r2SCAN+rVV10 run on PbTa2O6 (P4/mmm), +0.75% uniaxial strain along [001] finished: E_strain = 0.785 meV/atom, uniaxial stress (+ tensile, − compressive) = 2.396 GPa
SevenNet-l3i5 (machine-learned potential) run on Lu2Pt2Al (No. 71), constrained to the Lu2Ni2Al lattice finished: softest optical mode frequency at q = 0 (negative if unstable) = 57.67 cm⁻¹
HSE12 run on AuAg (Fd-3m) (remark: doubtful) finished: density of states N(E) averaged over approximately E_F ± 0.2 eV = 0.248 states/eV per atom
DFT (PBEsol) run on corundum-type V2O3 (remark: doubtful) finished: softest optical mode frequency at q = 0 (negative if unstable) = 228.2 cm⁻¹
HSE06 hybrid DFT run on HfSc3In4 (No. 139) finished: softest optical mode frequency at q = 0 (negative if unstable) = 64.14 cm⁻¹
WC run on cubic CaFeO3, constrained to the SrFeO3 lattice finished: density of states N(E) averaged over approximately E_F ± 0.2 eV = 0.211 states/eV per atom, spin polarisation of the electronic states near the Fermi level = -27.54 %, maximum site-projected spin moment = 2.932 μB [measured: CaFeO3 (Pnma): ordered moment = 3.5 μB (for Fe, the larger of two Fe moments, in a spiral model, at 15 K, by neutron diffraction, on a powder)]
MACE-MPA-0 (machine-learned potential) run on AgCuAl3 (I4mm) finished: G_Hill = 16.51 GPa, isotropic Young's modulus in the Voigt–Reuss–Hill (VRH) scheme = 46.73 GPa, C11 = 132.6 GPa, C12 = 77.65 GPa, C13 = 70.64 GPa, C33 = 127.5 GPa
HSE06 hybrid DFT run on Mg2OS (No. 59), 2 GPa finished: calculated min. direct gap = 4.359 eV
PET-OMAD-S (machine-learned potential) run on MgZnAl (No. 189) finished: G_Hill = 26.60 GPa, isotropic Young's modulus in the Voigt–Reuss–Hill (VRH) scheme = 69.73 GPa, C11 = 95.46 GPa, C12 = 45.18 GPa, C13 = 45.74 GPa, C33 = 88.74 GPa
DFT (PBEsol) run on AgAlSe2 (No. 115), biaxially strained by -1.5% in the (001) plane finished: E_strain = 2.111 meV/atom, direction-averaged in-plane stress σ_ip (positive for tension) = -0.929 GPa
HSE12 run on MnIr2Ga (Fm-3m) finished: density of states N(E) averaged over approximately E_F ± 0.2 eV = 0.233 states/eV per atom, spin polarisation of the electronic states near the Fermi level = 38.45 %, maximum site-projected spin moment = 4.199 μB
DFT (PBEsol) run on GaAl5As6 (No. 21) finished: polycrystalline transverse sound velocity = 3.176 km s⁻¹, Debye temperature from elastic constants = 370.4 K
PET-OMat-S (machine-learned potential) run on TiCoPtGa (No. 119), 4 GPa (remark: without LO-TO splitting) finished: ω_max(Γ) = 276 cm⁻¹
PBEsol on HSE06 bands + SOC run on GaAlP2 (P-4m2) finished: isotropically averaged electron mobility μ_e at 300 K = 239.8 cm²/(V s), μ_e,ab (300 K) = 190.4 cm²/(V s), electron mobility (∥ c, 300 K) = 338.8 cm²/(V s), μ_h (300 K, directional average) = 140.8 cm²/(V s), μ_h in the basal plane at 300 K = 143.3 cm²/(V s), out-of-plane (c-axis) hole mobility at 300 K = 135.9 cm²/(V s)
LAK run on BaIr (P63/mmc) finished: volume = 31.8 Å^3/atom
PBEsol+DMFT run on ordered Ti0.5Zr0.5GeAs (No. 99) finished: largest paramagnetic-state d-shell local moment at long times = 0.083 μB, maximum equal-time d-shell moment = 1.605 μB, mass enhancement factor = 1.045
HSE06 hybrid DFT run on Cu2CdSnTeS3 (No. 8) (remark: doubtful: it includes the strain energy of another functional's geometry) finished: formation energy referenced to the I-42m phases of Cu2CdSnTe4 and Cu2CdSnS4 = 27.82 meV/atom
DFT (PBEsol) run on Ca3Cd2Al (No. 123) finished: softest optical mode frequency at q = 0 (negative if unstable) = 66.50 cm⁻¹
DFT (PBEsol) run on FrK3Br4 (Cmmm), on the lattice of FrK3Cl4 (remark: without LO-TO splitting) finished: ω_max(Γ) = 168 cm⁻¹
r2SCAN meta-GGA run on Ga4PN3 (No. 186) finished: orientation-averaged phonon thermal conductivity at 300 K = 53.77 W/(m K), phonon thermal conductivity perpendicular to the c-axis at 300 K = 48.06 W/(m K), c-axis phonon thermal conductivity κ_ph at T = 300 K = 65.20 W/(m K), isotropic average of the lattice thermal conductivity tensor at 300 K in the absence of isotopic disorder = 56.20 W/(m K)
HSE06+D3(BJ) run on ordered MoSSe0.5Te0.5 (No. 8), biaxially strained by +2% in the (100) plane finished: calculated energy band gap = 0.82 eV
B3PW91 run on Sb2TlO4F (C2/m) finished: calculated energy band gap = 2.26 eV
HSE06 hybrid DFT run on Mg2NbRh4In (P4/mmm) finished: calculated energy band gap = 0.00 eV
optPBE-vdW run on Y3PdIn2Al3 (No. 189) finished: E_f = -0.65 eV/atom
DFT (PBEsol) run on SrPdZn4 (F-43m) finished: G_Hill = 26.67 GPa, isotropic Young's modulus in the Voigt–Reuss–Hill (VRH) scheme = 72.19 GPa, C11 = 129.1 GPa, C12 = 58.33 GPa, C44 = 22.06 GPa, Poisson's ratio (Voigt–Reuss–Hill average) = 0.353
DFT (PBEsol) run on BaSrAuZn (No. 160) finished: E_f = -0.44 eV/atom
CAM-B3LYP run on Rb2AuF (No. 63) finished: softest optical mode frequency at q = 0 (negative if unstable) = -73.10 cm⁻¹
HSE06 hybrid DFT run on Zr2V2CN3 (No. 65) finished: density of states N(E) averaged over approximately E_F ± 0.2 eV = 0.269 states/eV per atom
HSE06 hybrid DFT run on SrRuP (No. 129) finished: bulk modulus = 46 GPa
WC run on SrInClBr2 (No. 11) finished: directionally averaged hole effective mass (harmonic mean) = 4.674 m0
HISS run on cubic Laves phase NbCr2 finished: volume = 13.4 Å^3/atom [measured: volume = 14.13 Å³/atom (diffraction)]
DFT-LDA run on LaYMn2Ru2P4 (No. 21) finished: volume = 15.0 Å^3/atom